SrCaSnGeSe4 in P1 by r2SCAN+rVV10 => cell volume per atom 27.6 Å^3/atom
TiMg2S4 in P-3m1 by HSE06 (remark: doubtful: it includes the strain energy of another functional's geometry) => formation energy from the elements -1.42 eV/atom
TiGeO4 in I-4 by optPBE-vdW => median optical transition energy E_med 7.372 eV
Re2V2S3Te5 in P3m1 by HSE06 (remark: doubtful) => net magnetic moment μ 0.29 μB/atom
AlLaGeN2O2 in P3m1 by MACE-MPA-0 (machine-learned potential) (remark: without LO-TO splitting) => highest optical phonon frequency at Γ 901 cm⁻¹
Mo3Ti in R-3m, biaxially strained by -1.5% in the (11-20) plane by PBEsol => cell volume per atom 15.0 Å^3/atom
C4H5N2O3P in P21/c, at 1 GPa by rVV10 => cell volume per atom 9.7 Å^3/atom [experiment: C4H5N2O3P (P21/c) at ambient pressure: volume = 10.90 Å³/atom (293 K, diffraction)]
Ga2ZnS2TeSe in P1, +0.8% [001] uniaxial strain by PBEsol => median optical transition energy E_med 4.778 eV, strain energy per atom 0.325 meV per atom, uniaxial stress σ (positive in tension) 0.623 GPa
baddeleyite-type TiO2 in P21/c by HSE06 => calculated smallest valence-to-conduction band gap at the same k-point 4.043 eV, VRH shear modulus G 99.03 GPa, polycrystalline Young's modulus (Hill) 250.0 GPa, Poisson's ratio from the Hill-averaged bulk and shear moduli 0.262, longitudinal sound velocity vl (polycrystalline) 8.163 km/s, speed of sound (shear waves, polycrystal) 4.634 km/s [experiment: TiO2 (P42/mnm): Poisson's ratio = 0.28 (296 K, purity 99.6%, sample density 4.01 g/cm3); TiO2 (anatase, I41/amd): smallest direct gap = 3.5 eV; TiO2 (phase not stated): shear modulus = 113 GPa (polycrystal, 298 K), longitudinal speed of sound = 9.15 km/s (298 K); TiO2 (rutile, P42/mnm): transverse speed of sound = 5.137 km/s (single crystal, 298 K, Hill average from single-crystal constants, ultrasonic pulse); TiO2 (tetragonal): Young's modulus = 287 GPa (293 K, polycrystal average from single-crystal data)]
AgAu6Fe2 in C2/m by MACE-MPA-0 (machine-learned potential) (remark: without LO-TO splitting) => highest optical phonon frequency at Γ 160 cm⁻¹
Ni in I4/mmm by optB88-vdW => mean density of states in a window of roughly ±0.2 eV centred on EF 1.421 states/eV per atom, average electron speed at the Fermi level 3.178 10⁵ m/s, spin polarization ratio near the Fermi energy -65.14 %, largest single-site spin moment (m_max) 0.565 μ_B [experiment: Ni (fcc, Fm-3m): ordered moment = 0.6 μB (for Ni, 0 K, neutron diffraction)]
TaCs2Br6 in Fm-3m by WC => formation energy from the elements -1.66 eV/atom